Computed values

Formula & Symmetry & Case & lab value & Method & Remark & Average volume per atom [Å³/atom] \\
\hline
L12 TaCo$_{3}$ & Pm$\bar{3}$m, No. 221 & - & volume 12.36 Å³/atom (diffraction) & PET-MAD-S 1.6 (machine-learned potential) & - & 11.7 \\
tetradymite-type Sb$_{2}$SeTe$_{2}$ & - & at a pressure of 3 GPa & Sb2SeTe2 (R-3m) at ambient pressure: volume 30.32 Å³/atom (302 K, diffraction) & HSE06+D3(BJ) & - & 27.1 \\
1T-PtS2 & P-3m1 & - & volume 18.26 Å³/atom (diffraction) & GFN1-xTB (tight binding) & doubtful: it relaxed to a cell whose proportions differ from the given one's by over 8% & 16.1 \\
Sc2TeSe3 & P1 & -4.5% biaxial strain in the (010) plane & - & SOGGA & - & 23.0 \\